Calculated properties

When CuCdBr3 in Cc is calculated with r²SCAN+rVV10, the bulk modulus B is 21 GPa.

When rhombohedral SrCaO2 in R-3m, No. 166 is calculated with G0W0 with the Bethe-Salpeter equation (from r²SCAN), the lowest direct excitonic transition energy from G₀W₀ and the Bethe–Salpeter equation is 5.61 eV and the calculated electron–hole binding energy counted in the optical gap E_opt is 0.52 eV.

We ran r2SCAN on triclinic Li6Ge3IrO12 in P1, No. 1 and found that its atomic volume is 9.4 Å³/atom.

When orthorhombic VO in Pmmn, No. 59 is calculated with r²SCAN+rVV10, the atomic volume is 9.6 Å³/atom. Measurements on VO (Fm-3m) find a volume of 8.74 Å³/atom (diffraction).

We ran r2SCAN on tetragonal K2GdAlTe4 in I-42m, No. 121 and found that its calculated Eg is 1.88 eV.

We ran r2SCAN on monoclinic SrNiZn in C2/m, No. 12 and found that its magnetic moment is 0.00 μB per atom.

We ran r2SCAN on tetragonal SrCuSi2O6 in P4/m, No. 83 and found that its density ρ is 3.65 g cm⁻³, its formation energy with respect to competing phases is 62 meV per atom and its cohesive energy of the solid is 5.84 eV atom⁻¹.

When rhombohedral Mn6GeSbO12 in R3, No. 146 is calculated with r2SCAN (remark: the magnetic order is undecided), the magnetic moment is 0.35 μB per atom.